Calculated properties

Task: estimate the DFT-HSE06 result for hexagonal Cl3RbV [P63/mmc].
Answer: theoretical minimum vertical gap between the valence and conduction bands 4.44 eV

Task: estimate the DFT-r2SCAN result for orthorhombic InLa2Sn2 [Pbam].
Answer: cell volume per atom 30.9 Å3/atom

Task: estimate the DFT-HSE06 result for monoclinic Cs2I4Mg [P21/m].
Answer: theoretical bandgap energy 4.63 eV

Task: estimate the r2SCAN+rVV10 result for tetragonal Mn3Rb2Te4 [P42/mcm].
Answer: density 4.79 g/cm3, energy above the lowest-energy combination of other phases 5 meV per atom and cohesive energy per atom 3.36 eV atom⁻¹

Q: What does DFT-r2SCAN give for cubic Ca3NSb [Pm-3m]?
A: The net magnetization is 0.00 Bohr magnetons per atom.

Task: estimate the DFT-r2SCAN result for La3AlO [Pm-3m].
Answer: density 5.97 g/cm3, energy above the lowest-energy combination of other phases -31 meV per atom, cohesive energy per atom 5.10 eV atom⁻¹ and density of states at the Fermi level 0.48 per eV per atom

In the lab, Bi2O2Se (I4/mmm) shows a volume of 18.49 Å³/atom (diffraction).
Task: estimate the r2SCAN+D4 result for monoclinic Bi2O2Se [C2/m].
Answer: cell volume per atom 21.1 Å3/atom

Q: What does r2SCAN+U give for monoclinic O6Sr2TaV [C2/m]?
A: The highest magnetic moment on any atom is 1.48 μ_B, the saturation magnetic polarisation J_s is 0.00 T and the energy change from FM to the most stable non-FM ordering is -9 meV per magnetic atom.